compound  space group  case  functional  remark  result  lab value
monoclinic ClK₂N₂  C2/m, No. 12  +2.25% uniaxial strain parallel to [100]  PET-OMAD-S (machine-learned potential)  -  strain-induced change in total energy 0.658 meV/atom; applied uniaxial stress (σ > 0 for tension) 0.396 GPa  -
tetragonal scheelite BiO₄V  -  -1% uniaxial strain parallel to [001]  r²SCAN  -  CBM effective mass 1.13 m_0  -
SnPSe  Immm  -  PET-OMat-S (machine-learned potential)  -  mean atomic volume 29.0 Å³/atom  -
rhombohedral AlAsNiSe  R3m, No. 160  -  PBEsol+DMFT  -  largest local d moment surviving at long times in the paramagnet 0.251 Bohr magnetons; largest unscreened (instantaneous) d-shell local moment 1.056 Bohr magnetons; ratio of the quasiparticle effective mass to the band mass 1.485  -
Nb4TeS7  P3m1  +1.12% shear strain between [11-20] and [0001]  r²SCAN+D3(BJ)  -  mean nearest-neighbour (NN) spacing 2.493 angstrom; shortest bond length from Nb to its first coordination sphere 2.462 angstrom; distance from Nb to its farthest first-shell neighbor 2.790 angstrom  -
monoclinic In₃S₄SbTe₂  Cm, No. 8  -  HSE06  -  shortest bond length from Te to its first coordination sphere 2.723 angstrom; distance from Te to its farthest first-shell neighbor 3.023 angstrom  -
InAl3NAs3  Pmm2  -  HSE06  -  theoretical energy gap 1.04 eV  -
Ag2GeSSe2  Cmc21  -  HSE06  -  E_f -0.29 eV atom⁻¹  -
tetragonal AlNNd₂O₃  I4mm, No. 107  -  MS-B86bl  doubtful: the cell isn't fully relaxed  mean atomic volume 12.3 Å³/atom  volume 12.28 Å³/atom (diffraction)
MnZrO3  R3c  -  rigid-ion Morse (force field)  -  bulk modulus 177 GPa  -
trigonal S₂Se₂Te₂W₃  P3m1, No. 156  (0001)-plane biaxial strain: -1%  MACE-MPA-0+D3(BJ) (machine-learned potential)  -  strain-induced change in total energy 2.440 meV/atom; average in-plane normal stress (+ tensile, − compressive) -1.881 GPa  -
monoclinic As₂CsO₈Ta  C2/m, No. 12  -  GGA-PBEsol  -  E_f -1.90 eV atom⁻¹  -
orthorhombic PdV₆W  Cmmm, No. 65  -  r²SCAN+rVV10  -  mean atomic volume 13.6 Å³/atom  -
tetragonal SeSnTe₄Zn₄  I4/mmm, No. 139  -  PET-MAD-S 1.6 (machine-learned potential)  without LO-TO splitting  highest optical phonon frequency at Γ 132 cm^-1  -
monoclinic CrO₁₂W₃  Cm, No. 8  at 15 gigapascals  rev-vdW-DF2  doubtful  CBM effective mass 1.25 m_0  -
PtV2Ge4  R-3m  on the lattice of PtNi2Ge4  r²SCAN+rVV10  -  electronic DOS in a window of about ±0.2 eV centered on the Fermi energy 0.536 states/eV per atom; spin polarisation near the Fermi level 79.07 %; largest on-site spin moment 1.875 Bohr magnetons  -
orthorhombic Cu₂Ni₃Zn₃  Immm, No. 71  (001)-plane biaxial strain: -1.5%  r²SCAN  -  lattice parameter a 2.731 angstrom; b-axis lattice constant 4.018 angstrom; unit-cell edge length c 16.59 angstrom; crystal density 9.109 g/cm^3; mean nearest-neighbour (NN) spacing 2.430 angstrom; shortest bond length from Ni to its first coordination sphere 2.429 angstrom  -
orthorhombic BPRu₂Sc  Cmcm, No. 63  -  MACE-MPA-0 (machine-learned potential)  -  shear modulus (VRH average) 40.51 GPa; modulus of elasticity (Hill average) 113.0 GPa; isotropic Poisson ratio (VRH) 0.395; isotropic aggregate VP 5.930 km/s; transverse elastic wave velocity in the polycrystal 2.468 km/s; θD^el 341.5 K  -
Cs2TlCl5  I4mm  -1.5% uniaxial strain along [110]  LDA  -  mean atomic volume 31.9 Å³/atom  unstrained Cs2TlCl5 (Pnma): volume 32.49 Å³/atom (diffraction)
tetragonal FeMg₂Pt₃  P4/mmm, No. 123  -  HSE12s  -  net magnetic moment μ 0.73 Bohr magnetons per atom  -
trigonal NbS₂Se₂V  P-3m1, No. 164  -  rMS-RPBEl  -  electronic DOS in a window of about ±0.2 eV centered on the Fermi energy 0.570 states/eV per atom; spin polarisation near the Fermi level 39.38 %; largest on-site spin moment 1.327 Bohr magnetons  -
Zr3Br2Cl4  P3m1  -  HSE06+D3  -  lattice parameter a 3.420 angstrom; unit-cell edge length c 20.64 angstrom; crystal density 4.567 g/cm^3; mean nearest-neighbour (NN) spacing 2.632 angstrom  -
Ag4Cd2SiGeS8  Pm  -  TASK  -  theoretical direct band gap 2.119 eV  -
triclinic CdMgS₂Se₄Zn₄  P1, No. 1  -  MACE-MPA-0 (machine-learned potential)  -  mean atomic volume 24.0 Å³/atom  -